At the LDA level, an ultrathin sheet of BN (boron nitride) [#187] (5 monolayers) shows an IP of 6.17 eV. According to PBE, the (0 1 0) facet of Hg₂SSe [#8] (10.6 Å thick film) has an IP of 5.41 eV. As measured, SiO2 (amorphous) has an ionisation energy of 9.4 eV. At the HSE06@PBE level, the (001) surface of alpha-cristobalite SiO2 [P41212] (6.9 Å film) shows an IP of 9.26 eV. In the lab, Ge2SSe (alloy, Pnma) shows an ionisation energy of 5.6 eV (XPS). At the LDA level, an ultrathin sheet of Ge₂SSe [#11] (2 monolayers) shows an IP of 5.02 eV. At the r2SCAN level, the (1 1 0) facet of Cd₃Se₂Te [#36] (4.3 Å thick film) shows an IP of 6.04 eV. According to PBE+D3(BJ), an ultrathin sheet of GaInSSe [#160] (layer count 1) (remark: doubtful) has an IP of 5.91 eV. At the PBE+D4 level, the (010) surface of FeB-type LaSi [Pnma] (4.0 Å film) shows an IP of 2.49 eV. According to PBEsol, the (1 1 0) facet of Ba₂YTaO₆ (barium yttrium tantalate) [#225] (8.9 Å thick film) has an IP of 5.34 eV.